| Formula | Symmetry | Case | Method | Remark | Energy of formation [eV per atom] | observed |
|---|---|---|---|---|---|---|
| CrCu5 | Cmmm | - | PBEsol | not the ground state | 0.18 | - |
| tetragonal LaYH$_{4}$ | P4/mmm | superlattice with a 1 + 1 repeat | vdW-DF-C09 | - | -0.80 | - |
| tetragonal PdAl$_{2}$Se$_{4}$ | I$\bar{4}$2m | - | LDA | - | -0.55 | - |
| Ba3GaN3 | P63/m | - | PET-OMat-S+D3(BJ) (machine-learned potential) | - | -0.64 | - |
| Mg3Sc4Rh | P4/mmm | - | PBEsol | - | -0.26 | - |
| rhombohedral PbGe$_{2}$Si$_{2}$ | R3m | - | PBEsol | - | 0.24 | - |
| cubic ordered Sr$_{0.75}$Ba$_{0.25}$O | Pm$\bar{3}$m | - | PBEsol | - | -2.72 | - |
| rhombohedral ordered CdS$_{0.6}$Se$_{0.2}$Te$_{0.2}$ | R3m | - | r²SCAN+D3(BJ)-ATM | - | -0.74 | - |
| monoclinic bismuth telluroiodide | C2/m | - | HSE06+D3(BJ) | - | -0.51 | BiTeI (P3m1): formation enthalpy = -82.58 kJ/mol, or -0.2853 eV/atom (298 K, EMF data of Aliev and Babanly 2008) |
| monoclinic Pb$_{3}$S$_{2}$Br$_{2}$ | C2/m | - | LDA | - | -0.83 | - |
| tetragonal Ti$_{2}$WB$_{2}$ | P4/mbm | - | BEEF-vdW | - | -0.64 | - |
| LaMn2O6 | P-31m | - | HSE06 | - | -2.01 | - |
| cubic LiHfPtAl | F$\bar{4}$3m | - | PET-OMAD-S (machine-learned potential) | - | -0.85 | - |
| In4NPAs2 | R3m | - | optB88-vdW | doubtful: it includes the strain energy of another functional's geometry | -0.01 | - |
| orthorhombic La$_{4}$Se$_{3}$SF$_{4}$ | Fmm2 | - | PBEsol | - | -3.02 | - |
| tetragonal BaScS$_{2}$F | P4/mmm | - | PBEsol | - | -2.65 | - |
| hexagonal YHfB$_{4}$ | P6/mmm | superlattice with a 2 + 2 repeat | PBEsol | - | -0.86 | - |
| BaIn2AgZn | I4mm | - | optPBE-vdW | - | -0.34 | - |
| trigonal Ca$_{2}$ZnTe$_{3}$ | P$\bar{3}$m1 | - | r2SCAN | - | -1.29 | - |
| cubic MgAu$_{3}$B | Pm$\bar{3}$m | - | LDA | - | -0.01 | - |
| orthorhombic NbCr$_{3}$ | Immm | - | revTPSS | doubtful: it includes the strain energy of another functional's geometry | 0.14 | - |
| monoclinic Li$_{2}$CrOBr$_{5}$ | Cm | - | TM | doubtful: it includes the strain energy of another functional's geometry | -1.18 | - |
| trigonal NaGaS$_{2}$ | P$\bar{3}$m1 | - | WC | - | -1.01 | - |
| rhombohedral MgP$_{3}$ | R$\bar{3}$m | - | HSE06 | doubtful: it includes the strain energy of another functional's geometry | -0.18 | - |